Calculated properties

Task: estimate the r2SCAN+SOC result for Zn2SnSiSbAs3 (P1).
Answer: ΔEf -0.2 eV/atom

Task: estimate the HSE06 hybrid DFT result for Ga2Al2TeS3Se2 (P1).
Answer: average volume per atom 25 Å3/atom

Q: What does mBJ give for B4NP2As (R3m)?
A: The mh* (harmonic average over directions) is 0.335 m0.

Q: What does DD-RSH-CAM give for tetragonal lanthanum vanadate (under 1.5 GPa)?
A: The calculated Eg (direct) is 6.307 eV.

Q: What does DFT-LDA give for Rb2Na2HfTe4 (C222)?
A: The ΔEf is -0.9 eV/atom.

Task: estimate the MACE-MPA-0 (machine-learned potential) result for Cs2VOF5 (I4mm).
Answer: average volume per atom 23 Å3/atom

Q: What does WC give for NiRhMg4 (P4/mmm) (remark: doubtful)?
A: The mean density of states in a window of roughly ±0.2 eV centred on EF is 0.392 states/eV per atom.

Task: estimate the r2SCAN+SOC result for AlTi2HfB (P4/mmm).
Answer: ΔEf -0.4 eV/atom

In the lab, BiVO4 (I41/amd) shows a volume of 14.63 Å³/atom (diffraction).
Q: What does HSE06 hybrid DFT give for tetragonal zircon bismuth orthovanadate?
A: The average volume per atom is 14 Å3/atom.

Task: estimate the PET-OMAD-S (machine-learned potential) result for W2N (ditungsten nitride) (P6_3/mmc).
Answer: lowest zone-center optical phonon frequency (negative if imaginary) 89.93 1/cm

Task: estimate the r2SCAN meta-GGA result for Al2Ga4P5Sb (P3m1).
Answer: density 3.886 g/cm³, ⟨dNN⟩ 2.390 angstrom, unit cell dimension a 3.926 angstrom, cell parameter along the c axis 19.52 angstrom and mean bond length between the P site and its 4 nearest neighbours 2.388 angstrom

Task: estimate the PET-OMat-S (machine-learned potential) result for NbNiCuIn (F-43m).
Answer: average volume per atom 15 Å3/atom